Calculated properties

TcO2 (space group P42/mnm) / PBE / V/N: 10.9 Å^3/atom
V4Zn5 (space group I4/mmm), +0.8% biaxial strain in the (001) plane / MACE-MPA-0 (machine-learned potential) / V/N: 14.0 Å^3/atom [experiment: unstrained V4Zn5 (I4/mmm): volume = 14.22 Å³/atom (diffraction)]
Mo (space group P63/mmc) / PBE / density: 9.910 g/cm³ / ⟨d_NN⟩: 2.756 Å / length of lattice vector a: 2.756 Å / c: 4.889 Å / smallest separation between any molybdenum atom and another atom: 2.756 Å [experiment: Mo (cubic, Im-3m): density = 10.2 g/cm³]
Mn2PtPd5 (space group P4/mmm), +1.6% biaxial strain in the (110) plane / PBEsol / net magnetic moment μ: 1.08 μB/atom
Co3Ni2Si10 (space group Immm) / PBEsol (remark: doubtful: the k-mesh, or the interpolation on it, may be too coarse) / electronic density of states near the Fermi level (within about 0.4 eV): 0.218 states/eV per atom
RuPtNi2Si4 (space group Pm), -1.5% uniaxial strain along [100] / PBE / length of lattice vector a: 5.439 Å / b-axis length: 3.252 Å / c: 6.079 Å / density: 8.122 g/cm³ / ⟨d_NN⟩: 2.355 Å / shortest bond length from Pt to its first coordination sphere: 2.381 Å
MgFeO2 (space group Pmmm), +1% biaxial strain in the (001) plane / PBE / energy difference ΔE with respect to the unstrained lattice: 1.516 meV per atom / mean in-plane normal stress in the tension-positive convention: 2.425 GPa
Sr3CaSi8 (space group R32) / PBE / length of lattice vector a: 9.195 Å / c: 11.34 Å / density: 3.164 g/cm³ / ⟨d_NN⟩: 2.663 Å